compound & symmetry & case & method & result & experiment \\
\hline
Ag2CuAl & P-6m2 & at 4 GPa & r2SCAN & DOS within ~0.2 eV of EF 0.196 states/eV per atom & - \\
Hf4S2Se3Te3 & P3m1 & on the lattice of Ti4S2Se3Te3 & rVV10 & DOS within ~0.4 eV of EF 0.539 states/eV per atom & - \\
wurtzite aluminum antimonide & - & - & PBE & volume per atom 30.1 Å³/atom & AlSb (F-43m): volume = 28.86 Å³/atom (diffraction) \\
Hf3VO8 & Amm2 & using the Hf3SnO8 cell parameters & PBE & DOS within ~0.4 eV of EF 0.170 states/eV per atom; spin polarization near EF 99.58 %; highest spin magnetic moment among all atomic sites 1.022 μB & - \\
SnPbSi2Ge4 & I-4 & -1% (001) biaxial strain & HSE06 & calculated minimum vertical band gap 0.693 eV & - \\
Sc5AlN6 & P-6m2 & - & PET-OMAD-S+D3(BJ) (machine-learned potential) & heat of formation -1.89 eV/atom & - \\
Hf3TiO8 & Pmm2 & - & r²SCAN+D3(BJ) & heat of formation -3.63 eV/atom & - \\
thallium hexachlorostannate & Fm-3m & -3.6% biaxial (001) strain at constant perpendicular cell length & r2SCAN & average nearest-neighbor distance ⟨dNN⟩ 2.650 Å; minimum distance from Cl to its nearest neighbors 2.424 Å; longest Cl bond length in the first coordination shell 2.446 Å & - \\
Sc2InN3 & P-3m1 & +2.4% (0001) biaxial strain & PET-MAD-S 1.6 (machine-learned potential) & lowest optical phonon frequency at Γ (imaginary shown as negative) 127.0 1/cm & - \\
SnSi3O8 & Immm & -1.5% biaxial strain in the (010) plane & MACE-MPA-0 (machine-learned potential) & volume per atom 9.0 Å³/atom & - \\
GeSi3C3Sn & P3m1 & at 4 GPa & rev-vdW-DF2 & DOS within ~0.4 eV of EF 0.161 states/eV per atom & - \\
Sc3In2AlN6 & C2/m & +3% biaxial (001) strain at constant perpendicular cell length & PET-OMat-S (machine-learned potential) & strain energy Es 26.98 meV/atom; mean in-plane stress (negative in compression) 11.56 GPa & - \\
LiMgBi & P4/nmm & - & PBEsol & lowest optical phonon frequency at Γ (imaginary shown as negative) 46.71 1/cm & - \\
Pb3ZnTaP4 & P-43m & at 8 GPa & WC & volume per atom 23.9 Å³/atom & - \\
ZrTiSi2 & P21/m & - & PBE & lattice parameter a 5.182 Å; cell length b 3.724 Å; unit-cell parameter c 6.812 Å; mass density 4.935 g/cc; average nearest-neighbor distance ⟨dNN⟩ 2.550 Å; cell angle beta (conventional cell) 91.17 deg & - \\
YNbO4 & Cmmm & on the lattice of BiNbO4 & mBJ & calculated bandgap 2.97 eV & unstrained YNbO4 (monoclinic fergusonite, C2/c): band gap = 4.55 eV (powder, UV-vis diffuse reflectance) \\